Simulation summary

VSiC2 in P3m1, -0.5% uniaxial strain along [11-20]
functional: MACE-MPA-0 (machine-learned potential)
mean atomic volume: 11.0 Å^3/atom

SnCaCs2O4 in P-1, #2, P2/m ordering
functional: HSE06
mean atomic volume: 17.5 Å^3/atom

Cu4ZrMg2Ge in P4/mmm, #123
functional: HSE06
E_f: -0.04 eV/atom

ZrTa2Sr3O9 in P-3m1, #164
functional: r2SCAN
density: 7.064 g/cm^3
mean nearest-neighbour distance: 2.184 Å
lattice parameter a: 5.759 Å
unit-cell parameter c: 7.040 Å
average nearest-neighbor distance at the 6-coordinate Zr site: 2.087 Å

O1-nickel(IV) oxide in P-3m1, #164, C2/m starting geometry
functional: GAM
calculated lowest direct band-gap energy E_dir: 0.871 eV

bismuth monotelluride in Fm-3m, #225, (001) in-plane biaxial strain of +0.75%
functional: r²SCAN+D3(BJ)
calculated band gap: 0.00 eV

Co8Cr in I4/mmm, #139
functional: PBEsol
remark: doubtful
E_f: 0.03 eV/atom

Fe2PdPt6 in C2/m
functional: HISS
magnetization M: 1.12 μ_B/atom

ordered Mg0.4Hg0.6Te in I-4m2, #119
functional: PBEsol
incompressibility: 39 GPa

W2Co2Ni3 in Cmmm
functional: EAM (force field)
softest optical mode frequency at q = 0 (negative if unstable): -110.4 1/cm

magnesium metatitanate in P4mm, #99
functional: rev-vdW-DF2
calculated band gap: 2.82 eV
measured: MgTiO3 (R-3): band gap 3.7 eV (298 K)

AuPd in Imma, #74
functional: vdW-DF-C09
remark: doubtful: it includes the strain energy of another functional's geometry
E_f: -0.04 eV/atom

Be3Cd2S3Se2 in Imm2, #44
functional: PET-OMAD-S (machine-learned potential)
remark: without LO-TO splitting
highest-frequency Γ mode without LO–TO splitting: 572 1/cm

W2MoCo3 in Pmm2, at 6 GPa
functional: r2SCAN
near-Fermi-level density of states (DOS, window half-width ≈ 0.2 eV): 1.057 states/eV per atom

ordered AgSbSe0.5S2.5 in Cm, #8
functional: r2SCAN
mean atomic volume: 25.0 Å^3/atom

AgLaS in P4/nmm, #129
functional: MACE-MPA-0 (machine-learned potential)
mean atomic volume: 28.7 Å^3/atom

GaAu2Mn in Pmmm, #47
functional: PBEsol
near-Fermi-level density of states (DOS, window half-width ≈ 0.4 eV): 0.498 states/eV per atom
largest local magnetic moment (spin contribution): 3.771 Bohr magnetons

ordered Hf1.5Zr0.5NTe in P3m1, #156
functional: MACE-MPA-0 (machine-learned potential)
incompressibility: 161 GPa

TiMoPtSi3 in Amm2, -1.2% uniaxial strain along [001]
functional: PBEsol
longest Pt bond length in the first coordination shell: 2.368 Å
average Poisson strain: 0.358 %

Cu6Ir in R-3m, #166, -1% strain applied along the [0001] axis
functional: r2SCAN
average Poisson strain: 0.240 %

SbSO in I4/mmm, on the lattice of BiSO
functional: r2SCAN
mean nearest-neighbour distance: 2.228 Å
average nearest-neighbor distance at the 4-coordinate Sb site: 2.309 Å

Mn3B4 in Immm, #71, (010) in-plane biaxial strain of +2%
functional: rMS-RPBEl
near-Fermi-level density of states (DOS, window half-width ≈ 0.2 eV): 0.390 states/eV per atom
spin polarization P close to the Fermi level: -2.63 %
largest local magnetic moment (spin contribution): 2.209 Bohr magnetons
measured: unstrained Mn3B4 (Immm): ordered moment 0.44 μB (powder, for Mn, Mn at 4(g) site, neutron diffraction)

Ti in Im-3m
functional: PBEsol
mean atomic volume: 16.5 Å^3/atom
measured: volume 17.68 Å³/atom (298 K, diffraction)

BiSc2LiO6 in R3, #146, ordering with R3 symmetry, 12% of pairs unlike
functional: PBEsol
mean atomic volume: 12.2 Å^3/atom

Lu4AgLi3Se8 in P-3m1, #164
functional: PBEsol
E_f: -1.52 eV/atom

Ta7Ni in I4/mmm
functional: PBEsol
589 nm reflectivity: 65.88 %
real part of the complex refractive index at 193 nm: 1.434
extinction coefficient at 193 nm: 3.037

CoCu2Al4 in C2/m, +2% biaxial strain in the (001) plane
functional: EAM (force field)
remark: doubtful: it relaxed to a cell whose proportions differ from the given one's by over 8%
ΔE vs. the undeformed cell: 4.322 meV per atom
mean in-plane stress (negative in compression): 2.319 GPa

TiW2Te6 in P-6m2, #187
functional: HSE06
remark: doubtful: it includes the strain energy of another functional's geometry
E_f: -0.31 eV/atom

Cs2TiF2Cl4 in C2/m
functional: PET-MAD-S 1.6 (machine-learned potential)
remark: without LO-TO splitting
highest-frequency Γ mode without LO–TO splitting: 629 1/cm

CdZnSSe in R3m
functional: PET-MAD-S 1.6 (machine-learned potential)
mean atomic volume: 24.0 Å^3/atom

RuZr5N5 in C2/m, +1.5% uniaxial strain along [100]
functional: PBEsol
mean atomic volume: 12.5 Å^3/atom

C8H18N2O4 in C2/m, #12, at a pressure of 2 GPa
functional: rVV10
remark: doubtful
hole eff. mass (directional harmonic avg.): 4.117 m_e